Calculated properties

nickel(II) oxide (R-3m), Al_Ni, 1 in 14; GGA-PBEsol (remark: doubtful: the moment doesn't fit the electron count, so bands are partly filled on this k-mesh); M_tot per cell 1.604 μ_B; largest atomic spin magnetic moment 1.258 μ_B
MgCdZn2O4 (Amm2), (010) surface, 8.0 Å film; GGA-PBE; surface energy per unit area 1.82 J m⁻²
L12 Fe3Pt(111) surface (Pm-3m), 4.2 Å film; GGA-PBEsol; E_vac − EF 4.90 eV
NiSi2 (Fm-3m), (111) surface, 12.5 Å film; LDA (VWN) (remark: doubtful: it includes the strain energy of another functional's geometry); surface energy per unit area 1.28 J m⁻²
Al3As4Ga3P2 (P1); GFN1-xTB (tight binding); compression modulus 64 GPa
face-centered cubic rhodium metal(311) surface, 9.1 Å film; GGA-PBEsol; surface energy per unit area 2.88 J m⁻²
VCoSi (Pnma), (100) surface, 8.9 Å film; PET-OMAD-S (machine-learned potential); surface energy per unit area 3.46 J m⁻²
RhRu (C2/m); r²SCAN; unit-cell parameter a 9.766 Å; unit-cell parameter b 2.702 Å; c 4.697 Å; crystal density 12.40 g cm⁻³; mean nearest-neighbour (NN) spacing 2.644 Å; lattice angle β of the conventional cell 118.2 degrees
C6MoTa5(100) surface (C2/m), 9.4 Å film; GGA-PBEsol; surface energy per unit area 3.48 J m⁻²
N2ScY(110) surface (P4/mmm), 7.1 Å film; HSE03; calculated band gap 0.95 eV
HfTiO4 (P2/c); SevenNet-0 (machine-learned potential); heat of formation -3.32 eV per atom [measured: HfTiO4 (orthorhombic alpha-PbO2 type, disordered, Pbcn): formation enthalpy = -2034 kJ/mol (powder, 298 K, oxide-melt solution calorimetry with tabulated oxide enthalpies)]
AsGeSe (Pnna), isolated sheet, 2 layers; DFT-LDA; E_vac − E_CBM 3.86 eV